DFT-r2SCAN gives LaLiO₇Ta₂ (I-4m2) a density of 6.941 g/cm³, a mean distance to the nearest neighbour of 2.017 Å, a lattice constant a of 3.872 Å, a lattice constant c of 19.78 Å and a mean distance from the Ta site to its 5 nearest neighbours of 1.946 Å.
DFT-PBE predicts that O₃SrTi (P4mm) has a density of 4.978 g/cm³, a mean distance to the nearest neighbour of 2.071 Å, a lattice constant a of 3.923 Å, a lattice constant c of 3.977 Å and a mean distance from the Sr site to its 4 nearest neighbours of 2.708 Å. As measured, O3SrTi (isometric, Pm-3m) has a density of 5.13 g/cm³ (single crystal).
DFT-PBEsol predicts that rock-salt ClNa (Fm-3m) has a density of 2.198 g/cm³, a mean distance to the nearest neighbour of 2.805 Å, a lattice constant a of 5.611 Å and a mean distance from the Cl site to its 6 nearest neighbours of 2.805 Å. Measurements on it find a density of 2.17 g/cm³ (halite, 298 K) and a = 5.63 Å (ClNa type, 298 K).
rev-vdW-DF2 gives PbS₄Zr (P3m1) a density of 5.017 g/cm³, a mean distance to the nearest neighbour of 2.634 Å, a lattice constant a of 3.744 Å, a lattice constant c of 23.27 Å and a mean distance from the Pb site to its 6 nearest neighbours of 2.686 Å.
DFT-PBEsol gives beta-LiPb a density of 8.230 g/cm³ and a mean distance to the nearest neighbour of 3.039 Å.
r2SCAN+rVV10 gives Ge₂S₆Sb₂Sn (R3m) a density of 4.498 g/cm³, a mean distance to the nearest neighbour of 2.605 Å, a lattice constant a of 3.787 Å, a lattice constant c of 62.40 Å and a mean distance from the S site to its first shell of neighbours of 2.716 Å.
rev-vdW-DF2 predicts that SSeSn₄Te₂ (Pm) has a density of 5.934 g/cm³, a mean distance to the nearest neighbour of 2.840 Å, a lattice constant a of 4.640 Å, a lattice constant b of 4.292 Å, a lattice constant c of 11.82 Å and a β of the conventional cell of 90.31 °.
DFT-PBEsol predicts that Ag₂Bi₂S₃Te₃ (Cm) has a density of 6.601 g/cm³, a mean distance to the nearest neighbour of 2.638 Å, a lattice constant a of 11.42 Å, a lattice constant b of 7.767 Å, a lattice constant c of 8.453 Å and a β of the conventional cell of 131.7 °.
DFT (LDA) predicts that Si₂VZr (Pmn2₁) has a density of 5.561 g/cm³, a mean distance to the nearest neighbour of 2.479 Å, a lattice constant a of 3.666 Å, a lattice constant b of 6.420 Å, a lattice constant c of 5.033 Å and a mean distance from the Zr site to its 7 nearest neighbours of 2.728 Å.
DFT-PBE predicts that Al₂AsP (R3m) has a density of 2.995 g/cm³, a mean distance to the nearest neighbour of 2.410 Å, a lattice constant a of 3.971 Å, a lattice constant c of 19.47 Å and a mean distance from the Al site to its 4 nearest neighbours of 2.433 Å.
PBE+D3(BJ) gives SSeZr (P2₁/m) a density of 4.835 g/cm³, a mean distance to the nearest neighbour of 2.590 Å, a lattice constant a of 8.666 Å, a lattice constant b of 3.686 Å, a lattice constant c of 8.725 Å and a β of the conventional cell of 94.45 °.
DFT-PBE predicts that AsAuO₆Sn₂ (Pmm2) (remark: doubtful) has a density of 7.053 g/cm³, a lattice constant a of 4.061 Å, a lattice constant b of 8.905 Å and a lattice constant c of 3.941 Å.
DFT-PBEsol predicts that InO₂Ta (R-3m) has a density of 9.006 g/cm³, a mean distance to the nearest neighbour of 2.323 Å, a lattice constant a of 2.995 Å, a lattice constant c of 23.34 Å and a mean distance from the Ta site to its 6 nearest neighbours of 2.099 Å.
DFT-PBE predicts that CaSrGe2O6 (P4/mmm) has a density of 5.503 g/cm³, a mean distance to the nearest neighbour of 2.058 Å, a lattice constant a of 3.819 Å, a lattice constant c of 7.633 Å and a mean distance from the Ca site to its 12 nearest neighbours of 2.676 Å.
DFT-PBE predicts that LaLu₂O₆Sc (P3m1) has a density of 7.848 g/cm³, a mean distance to the nearest neighbour of 2.228 Å, a lattice constant a of 3.637 Å, a lattice constant c of 11.63 Å and a mean distance from the Lu site to its first shell of neighbours of 2.264 Å.
PBE+D3(BJ) predicts that TaTe₂ (P6₃mc) has a density of 9.525 g/cm³, a mean distance to the nearest neighbour of 2.785 Å, a lattice constant a of 3.639 Å, a lattice constant c of 26.52 Å and a mean distance from the Te site to its 3 nearest neighbours of 2.787 Å. As measured, TaTe2 (phase not stated) has a density of 9.4 g/cm³ (monoclinic).
DFT-r2SCAN predicts that HfMoSi₈Ti₂ (Pm) has a density of 5.620 g/cm³, a mean distance to the nearest neighbour of 2.503 Å, a lattice constant a of 7.069 Å, a lattice constant b of 3.574 Å, a lattice constant c of 7.180 Å and a β of the conventional cell of 104.3 °.
DFT-PBEsol gives Heusler Co₂SnTi (-1% [110] uniaxial strain) a density of 8.766 g/cm³, a mean distance to the nearest neighbour of 2.585 Å, a shortest distance from Sn to its first shell of neighbours of 2.590 Å, a longest distance from Sn to its first shell of neighbours of 2.603 Å and a mean transverse strain of 0.303 %. When unstrained Co2SnTi (AlCu2Mn type, Fm-3m) is measured, the density is 8.49 g/cm³ (X-ray density).
DFT-PBE predicts that Al₃GaN₆Sc₂ (C2/m) has a density of 4.561 g/cm³, a mean distance to the nearest neighbour of 2.101 Å, a lattice constant a of 9.503 Å, a lattice constant b of 4.329 Å, a lattice constant c of 6.033 Å and a β of the conventional cell of 107.7 °.
DFT (LDA) gives CsCl-type FeV a density of 7.990 g/cm³, a mean distance to the nearest neighbour of 2.434 Å, a lattice constant a of 2.810 Å and a mean distance from the Fe site to its 8 nearest neighbours of 2.434 Å. When FeV (Pm-3m) is measured, a = 2.91 Å (CsCl type).
DFT-r2SCAN predicts that hexagonal La2O3 (P-3m1) has a density of 6.606 g/cm³, a mean distance to the nearest neighbour of 2.435 Å, a lattice constant a of 3.931 Å, a lattice constant c of 6.120 Å and a mean distance from the La site to its 4 nearest neighbours of 2.385 Å. In experiments on it, the density is 6.58 g/cm³ and a = 3.937, c = 6.13 Å (hexagonal).
DFT-PBEsol gives Hf₂O₉PbSr₃ (P-3m1) a density of 7.598 g/cm³, a mean distance to the nearest neighbour of 2.221 Å, a lattice constant a of 5.847 Å, a lattice constant c of 7.168 Å and a mean distance from the Pb site to its 6 nearest neighbours of 2.119 Å.
DFT-PBEsol gives Mn₂Se₄Zn (Fd-3m) (-0.5% (001) biaxial strain) a density of 5.733 g/cm³, a mean distance to the nearest neighbour of 2.452 Å, a shortest distance from Mn to its first shell of neighbours of 2.514 Å, a longest distance from Mn to its first shell of neighbours of 2.526 Å and a strain normal to the (001) plane of 0.672 %.
DFT-PBEsol predicts that CrSb2 (Pnnm) has a density of 7.643 g/cm³, a mean distance to the nearest neighbour of 2.658 Å, a lattice constant a of 6.036 Å, a lattice constant b of 6.771 Å, a lattice constant c of 3.142 Å and a mean distance from the Cr site to its 6 nearest neighbours of 2.660 Å. When CrSb2 (Pnnm) is measured, the density is 7.24 g/cm³ (loellingite) and a = 6.025, b = 6.871, c = 3.271 Å (powder, X-ray diffraction, on the paper's own axes).